DFT results

Crystal & Symmetry & Case & lab value & Functional & Remark & Result \\
\hline
BiSeBr & P21/m & - & - & HSE06+D3(BJ) & - & highest phonon frequency at q = 0 for the cell used in the calculation 189.3 1/cm \\
ordered Al0.5In0.5N & P-4m2 & - & - & DFT (r2SCAN) & - & highest phonon frequency at q = 0 for the cell used in the calculation 661.9 1/cm; ΔE_mix vs. F-43m AlN and F-43m InN 62.31 meV/atom \\
Br6IrKRb2 & Fm-3m & - & - & rev-vdW-DF2 & - & highest phonon frequency at q = 0 for the cell used in the calculation 229.1 1/cm; ν_VRH 0.306; aggregate compressional wave velocity V_P 2.685 km/s; transverse wave speed c_T in a polycrystalline solid 1.419 km/s; Debye characteristic temperature from elastic data 145.8 K \\
AgBaO4 & P-1 & - & - & hybrid DFT (HSE06) & - & highest phonon frequency at q = 0 for the cell used in the calculation 1277 1/cm \\
CsCl-type CuY & - & - & Poisson's ratio = 0.3 (from measured elastic constants); CuY (Pnma): Debye temperature = 260 K (calorimetric, calorimetry 2-80 K) & DFT (r2SCAN) & - & highest phonon frequency at q = 0 for the cell used in the calculation 168.2 1/cm; ν_VRH 0.286; aggregate compressional wave velocity V_P 4.515 km/s; transverse wave speed c_T in a polycrystalline solid 2.470 km/s; Debye characteristic temperature from elastic data 298.3 K \\
MgO7Sb2Zn & C2 & - & - & r2SCAN+D3(BJ)-ATM & - & highest phonon frequency at q = 0 for the cell used in the calculation 945.6 1/cm; ΔE_mix vs. C2/m Mg2Sb2O7 and C2/m Zn2Sb2O7 1.892 meV/atom \\
ordered Zn0.5Cd0.5O2 & P21/c & - & - & hybrid DFT (HSE06) & - & highest phonon frequency at q = 0 for the cell used in the calculation 962.1 1/cm; ΔE_mix vs. Pa-3 ZnO2 and Pa-3 CdO2 29.27 meV/atom \\
AsF2O6PSe & P3 & - & - & SevenNet-l3i5+D3(BJ) (machine-learned potential) & - & highest phonon frequency at q = 0 for the cell used in the calculation 965.8 1/cm; ΔE_mix vs. P-3 SeP2O6F2 and P-3 SeAs2O6F2 -3.023 meV/atom \\
Hg2Cl3I & Pmm2 & - & - & PET-OMAD-S+D3(BJ) (machine-learned potential) & - & highest phonon frequency at q = 0 for the cell used in the calculation 277.7 1/cm \\
AuBr2Cs3 & Immm & - & - & hybrid DFT (HSE06) & - & highest phonon frequency at q = 0 for the cell used in the calculation 73.87 1/cm \\
TaNiCo4 & F-43m & - & - & hybrid DFT (HSE06) & doubtful: the run may have ended in a false, metastable or unconverged electronic or spin state & highest phonon frequency at q = 0 for the cell used in the calculation 383.0 1/cm \\
ordered HgTe0.25Se0.75 & P-43m & - & - & DFT (r2SCAN) & - & highest phonon frequency at q = 0 for the cell used in the calculation 157.8 1/cm; ΔE_mix vs. F-43m HgTe and F-43m HgSe 8.636 meV/atom \\
GaHgISe & P3m1 & - & - & HSE06+D3 & - & highest phonon frequency at q = 0 for the cell used in the calculation 266.8 1/cm \\
CNb2 & P-3m1 & - & - & PET-MAD-S 1.6 (machine-learned potential) & - & highest phonon frequency at q = 0 for the cell used in the calculation 614.7 1/cm \\
Cd2Se3Zn & Cm & - & - & Stillinger-Weber (force field) & - & highest phonon frequency at q = 0 for the cell used in the calculation 313.4 1/cm \\
ordered Sr0.5Ca0.5F2 & P4/mmm & - & - & DFT (PBEsol) & - & highest phonon frequency at q = 0 for the cell used in the calculation 378.5 1/cm; ΔE_mix vs. Fm-3m CaF2 and Fm-3m SrF2 14.54 meV/atom \\
HgTeS2 & C2/m & - & - & HSE06+D3 & - & highest phonon frequency at q = 0 for the cell used in the calculation 363.9 1/cm \\
CsCuPo & P4/nmm & - & - & DFT (r2SCAN) & - & highest phonon frequency at q = 0 for the cell used in the calculation 105.4 1/cm \\
CaZn & P4/mmm & constrained to the EuZn lattice & - & PET-OMat-S (machine-learned potential) & - & highest phonon frequency at q = 0 for the cell used in the calculation 151.3 1/cm \\
CdCl2 & R-3m & - & - & DFT (LDA) & - & highest phonon frequency at q = 0 for the cell used in the calculation 263.6 1/cm \\
ordered SrSe0.5Te0.5 & R-3m & - & - & DFT (r2SCAN) & - & highest phonon frequency at q = 0 for the cell used in the calculation 157.2 1/cm \\
ordered Sr0.75Ca0.25O2 & P2 & - & - & hybrid DFT (HSE06) & - & highest phonon frequency at q = 0 for the cell used in the calculation 949.4 1/cm; ΔE_mix vs. C2/c SrO2 and C2/c CaO2 10.64 meV/atom \\
Cd3SSe2 & Cm & - & - & DFT (r2SCAN) & - & highest phonon frequency at q = 0 for the cell used in the calculation 269.8 1/cm \\
Na3InI3Cl3 & P1 & - & - & DFT (r2SCAN) & - & highest phonon frequency at q = 0 for the cell used in the calculation 226.6 1/cm \\
Ba2Ni2O7SSr4 & P-1 & - & - & DFT (PBEsol) & - & highest phonon frequency at q = 0 for the cell used in the calculation 596.2 1/cm; maximum local spin moment 1.250 μ_B; ΔE_mix vs. C2/c BaSr2NiO4 and C2/c BaSr2NiS4 51.48 meV/atom \\
As2Sn2Sr & C2/m & - & - & DFT (r2SCAN) & - & highest phonon frequency at q = 0 for the cell used in the calculation 194.0 1/cm \\
Cs2Na3LiF6 & C2 & - & - & DFT (r2SCAN) & - & highest phonon frequency at q = 0 for the cell used in the calculation 412.8 1/cm; ΔE_mix vs. Immm CsNa2F3 and Immm CsLi2F3 6.44 meV/atom \\
SSe2 & P41212 & - & - & PET-OMat-S (machine-learned potential) & - & highest phonon frequency at q = 0 for the cell used in the calculation 247.4 1/cm \\
HfO8PbZr2 & I-42m & - & - & SevenNet-l3i5 (machine-learned potential) & - & highest phonon frequency at q = 0 for the cell used in the calculation 668.5 1/cm \\
Ag4BaS4Sr & C2/m & - & - & hybrid DFT (HSE06) & - & highest phonon frequency at q = 0 for the cell used in the calculation 260.5 1/cm; ΔE_mix vs. P-3m1 SrAg2S2 and P-3m1 BaAg2S2 5.766 meV/atom \\
ordered MgSe0.5Te0.5 & I-42d & - & - & DFT (r2SCAN) & - & highest phonon frequency at q = 0 for the cell used in the calculation 304.5 1/cm \\
AuC2Na & C2/m & - & - & DFT (r2SCAN) & - & highest phonon frequency at q = 0 for the cell used in the calculation 2036 1/cm \\